With HSE, we obtain for LiBaSb (space group P4/nmm, tetragonal) a calculated band gap of 0.75 eV.

With r2SCAN+U, we obtain for TlSbF₆ (space group R-3m, rhombohedral) a bulk elastic modulus of 21 GPa.

In the lab, TaSbO4 (Pnna) shows a volume of 13.37 Å³/atom (diffraction). With HSE, we obtain for TaSbO4 (space group Pna21) (no spin) a cell volume per atom of 13.7 A^3/atom.

Calculations on substitutional nickel in diamond cubic Si with r2SCAN, against HSE06's band edges yield an acceptor level above the VBM of 0.82 eV and a deepest defect level measured from the nearest band edge of 0.33 eV.

With RPBE, we obtain for the (131) surface of Pd13B2 (space group P-1) an E_vac − E_F of 4.85 eV.

With r²SCAN, we obtain for Li₃Nd₂(BO₃)₃ (space group P2₁/c, monoclinic) (remark: 4f moments left out) a net spin moment of 0.00 μB/atom.

Calculations on NaTbSe₄ (space group P4/nbm, tetragonal) with HSE (remark: 4f levels left out) yield a calculated band gap of 1.15 eV.

With r2SCAN+rVV10, averaged at 300 K, we obtain for TlGaF6 (space group R-3) a direction-averaged hole mass of 4.07 mₑ.

With r2SCAN+D4, we obtain for W3MoS8 (space group P-6m2) an E_form of -0.94 eV atom⁻¹.

With r²SCAN, we obtain for TaV(110) surface (space group Cmmm, orthorhombic) an E_vac − E_F of 4.38 eV.

With r2SCAN+rVV10, we obtain for NaLiS (space group P4/nmm, tetragonal) a shear modulus of elasticity of 27 GPa and an elastic modulus (E) of 66 GPa.

With HSE, we obtain for LaAgOSe (space group P4/nmm) a calculated band gap of 2.22 eV.